First-principles data

Calculations on Co2CrGa [Fm-3m] with r2SCAN meta-GGA yield a net magnetic moment of 0.78 μB/atom. As measured, it has a saturation moment per atom of 0.7525 μB.
Calculations on an isolated sheet of ordered In0.5Ga0.5S (+1% uniaxial strain along a shortest lattice vector, other dimensions held) with DFT (PBE) yield a hole mass (harmonic mean over directions) of 3.356 m_e, an energy relative to the unstrained cell of 0.521 meV/atom and a uniaxial stress, positive in tension of 0.652 N/m.
Calculations on monoclinic HfNb2Si4W [#6] with PET-OMat-S (machine-learned potential) yield a shear modulus (Hill average) of 90.92 GPa, a Young's modulus (Hill average) of 234.0 GPa, a Poisson's ratio (Hill average) of 0.287, a longitudinal speed of sound in a polycrystal of 5.890 km/s, a transverse speed of sound in a polycrystal of 3.219 km/s and an elastic Debye temperature of 427.5 K.
With SCAN, we obtain for hexagonal SeZn [#180] a volume of 20.4 Å³/atom. In experiments on SeZn (F-43m), the volume is 22.55 Å³/atom (diffraction).
With MACE-MPA-0 (machine-learned potential), we obtain for tetragonal Ba3Hf2O9Zr [#123] a volume of 15.1 Å³/atom.
Calculations on trigonal HgS [#154] with PET-OMAD-S (machine-learned potential) yield a volume of 23.2 Å³/atom. Experimentally, it has a volume of 23.55 Å³/atom (diffraction).
With r²SCAN+rVV10, we obtain for rhombohedral graphite (C) [#166] (remark: without LO-TO splitting) a highest zone-center phonon frequency of 1590 cm-1. As measured, C (diamond, Fd-3m) has a highest zone-centre phonon of 1332.3 cm⁻¹ (triply degenerate, only first-order mode, Raman).
With DFT (PBEsol), we obtain for cubic CoTi [#221] a density of 7.006 g/cm³, a mean distance to the nearest neighbour of 2.543 Å, a lattice constant a of 2.936 Å and a mean distance from the Ti site to its 8 nearest neighbours of 2.543 Å. Experimentally, it has a = 2.991 Å (bcc, X-ray diffraction).
With DFT (PBEsol), we obtain for tetragonal HgLu2O4 [#139] a volume of 15.1 Å³/atom.
With MACE-MPA-0 (machine-learned potential), we obtain for tetragonal GaInRb2Se4 [#121] a shear modulus (Hill average) of 10.30 GPa, a Young's modulus (Hill average) of 26.03 GPa, an elastic constant C11 of 30.38 GPa, an elastic constant C12 of 10.81 GPa, an elastic constant C13 of 3.92 GPa and an elastic constant C33 of 74.94 GPa.
Calculations on rhombohedral ordered Ge0.75Si0.25 [#160] (-1.5% biaxial strain in the (0001) plane) with DFT (PBEsol) yield a calculated band gap of 0.17 eV.
With DFT (PBE), we obtain for tetragonal CsInNb2O7 [#123] (on the lattice of CsLaNb2O7) a density of states within about 0.4 eV of the Fermi level of 0.131 states/eV per atom.